Simulation summary

* YFe3 in No. 166: PBEsol net magnetic moment 1.35 μB/atom; vs expt.: net moment 1.22 μB/atom (at a low temperature)
* Sr5FeCr4O14 in No. 164: PBE+U theoretical gap between filled and empty bands at the mesh's k-points, which can be wider than the band gap (0 if under 0.1 eV) 0.00 eV
* Zn3P2O8 in No. 15, uniaxially strained by +0.8% along [010]: PBE energy relative to the unstrained cell 0.137 meV/atom, uniaxial stress, positive in tension 0.474 GPa
* Al2B4N5P in No. 8, at 1.5 GPa: rVV10 density of states within about 0.4 eV of the Fermi level 0.091 states/eV per atom
* cubic perovskite CsCdF3: PBEsol volume 17.8 Å³/atom
* K2AgLuCl6 in No. 225: PET-OMAD-S (machine-learned potential) formation energy -1.66 eV/atom
* Zr2NbCN2 in No. 6: rVV10 volume 13.2 Å³/atom
* InBNP in No. 187, cell parameters taken from GaBNP: rev-vdW-DF2 density of states within about 0.2 eV of the Fermi level 0.143 states/eV per atom
* ordered Ge0.25Si0.75 in No. 166: BLYP volume 22.5 Å³/atom
* monoclinic NaOH, +2.25% equibiaxial strain in (010): CHGNet 0.3.0 (machine-learned potential) volume 11.7 Å³/atom; vs expt.: unstrained NaOH (P21/m): volume 10.98 Å³/atom (diffraction)
* CdSn5O6 in No. 6: optB88-vdW theoretical smallest direct gap 1.423 eV
* Cu6InBi in No. 25, +3% equibiaxial strain in (001): SCAN density of states within about 0.2 eV of the Fermi level 0.284 states/eV per atom
* InGaSe2, sheet: HSE06 (remark: doubtful) ionization energy 6.56 eV
* Si2CGe in No. 8, under biaxial strain of -1.5% in the (001) plane, other dimensions fixed: rVV10 (remark: doubtful) energy relative to the unstrained cell 3.573 meV/atom
* Au in No. 139: r²SCAN density of states within about 0.2 eV of the Fermi level 0.268 states/eV per atom, mean Fermi velocity 14.60 10⁵ m/s, elastic constant C11 138.9 GPa, elastic constant C12 144.0 GPa, elastic constant C13 144.4 GPa, elastic constant C33 213.2 GPa
* Sr2ZrTiO6 in No. 123, P4/mmm-ordered, unlike-pair fraction 67%: PET-OMat-S+D3(BJ) (machine-learned potential) volume 13.1 Å³/atom
* Zr2Co2In in No. 127, uniaxially strained by +3% along [100]: PBEsol volume 16.6 Å³/atom
* TaVN2 in No. 174: LAK (remark: doubtful: it includes the strain energy of another functional's geometry) formation energy -1.15 eV/atom
* YSc2InN4 in I-4m2, -1% uniaxial strain along [001]: PBEsol lattice constant a 4.640 Å, lattice constant c 9.148 Å, density 5.895 g/cm³, mean distance to the nearest neighbour 2.228 Å, shortest distance from In to its first shell of neighbours 2.321 Å, longest distance from In to its first shell of neighbours 2.390 Å
* AlB3N4 in No. 44: r2SCAN+rVV10 theoretical band gap 3.47 eV
* ScIn3O6 in No. 8: TPSS theoretical smallest direct gap 1.864 eV
* Ge2ZrTiO6 in Pmm2: LAK (remark: doubtful: it includes the strain energy of another functional's geometry) formation energy -2.42 eV/atom
* cubic InN: PBEsol density 6.890 g/cm³, mean distance to the nearest neighbour 2.160 Å, lattice constant a 4.989 Å, mean distance from the In site to its 4 nearest neighbours 2.160 Å; vs expt.: density 6.97 g/cm³ (cubic, X-ray), a = 4.98 Å (3C, 298 K)
* Mg3PAs in No. 67: PET-MAD-S 1.6 (machine-learned potential) (remark: without LO-TO splitting) highest zone-center phonon frequency 380 cm-1